First-principles data

DFT (PBEsol) predicts that K4Pt2S2SeTe (space group No. 8) (remark: without LO-TO splitting) has a top optical phonon of 314 cm⁻¹. r2SCAN meta-GGA gives AlInN4Sc2 (space group No. 156) a lowest optical phonon at the zone centre (negative if imaginary) of 86.53 cm⁻¹, a mean lattice thermal conductivity at 300 K of 33.67 W/(m K), a lattice thermal conductivity across the c axis at 300 K of 39.95 W/(m K), a lattice thermal conductivity along the c axis at 300 K of 21.09 W/(m K) and a mean lattice thermal conductivity at 300 K with a single isotope of each element of 33.73 W/(m K). As measured, O2Si (P42/mnm) has a highest zone-centre phonon of 966.2 cm⁻¹ (Raman). HSE06 hybrid DFT predicts that O2Si (space group No. 33) (remark: without LO-TO splitting) has a top optical phonon of 1222 cm⁻¹. PET-OMat-S+D3(BJ) (machine-learned potential) predicts that Al2PAs (space group R3m) (remark: without LO-TO splitting) has a top optical phonon of 425 cm⁻¹. r2SCAN meta-GGA gives CaMg2O6W (space group No. 146) a mean electronic relative permittivity of 3.825, a long-wavelength refractive index (mean over directions) of 1.956 and a birefringence (extraordinary less ordinary index) of -0.036. r2SCAN meta-GGA predicts that BaPbSSe (space group No. 160) has an energy of formation of -1.5 eV per atom. RPA@r²SCAN predicts that Al2GaZr (space group No. 123) has an energy of formation of -0.5 eV per atom. DFT (PBEsol) predicts that Al6As2P3Sb (space group No. 8) (at the lattice parameters of Ga6P3SbAs2) (remark: without LO-TO splitting) has a top optical phonon of 436 cm⁻¹. r2SCAN meta-GGA gives LaAg2ZnIn (space group Cmcm) a volume of 23 Å³ per atom. SevenNet-0 (machine-learned potential) predicts that K2Cd2OSe2 (space group C2/m) (+3% biaxial strain in the (010) plane) has an energy relative to the unstrained cell of 6.214 meV/atom and a mean in-plane stress, positive in tension of 1.170 GPa. optPBE-vdW gives MgPd2Pt (space group No. 123) (ε_biax = -2% in the (001) plane) (remark: without LO-TO splitting) a top optical phonon of 261 cm⁻¹. Measurements on unstrained Mg2SiO4 (olivine) find a refractive index of 1.651 (at 589 nm, mean index). DFT (PBEsol) predicts that Mg2SiO4 (space group P-3m1) (-2.4% uniaxial strain along [1-100]) has a lowest optical phonon at the zone centre (negative if imaginary) of 141.1 cm⁻¹, a mean electronic relative permittivity of 2.902 and a long-wavelength refractive index (mean over directions) of 1.703. As measured, unstrained Al2O3 (α (sapphire), R-3c) has a band gap of 8.8 eV. DFT (PBEsol) gives Al2O3 (space group No. 160) (ε_biax = +3% in the (0001) plane) a calculated band gap of 3.5 eV. WC predicts that S8TiZr3 (space group No. 166) has a calculated band gap of 0.0 eV. r²SCAN+rVV10 predicts that HfNbPtSe6 (space group P3m1) has a volume of 23 Å³ per atom. r2SCAN meta-GGA gives CdIn3Mg2Sc6 (space group No. 12) (ε_biax = -1.2% in the (100) plane) a lowest optical phonon at the zone centre (negative if imaginary) of 63.27 cm⁻¹.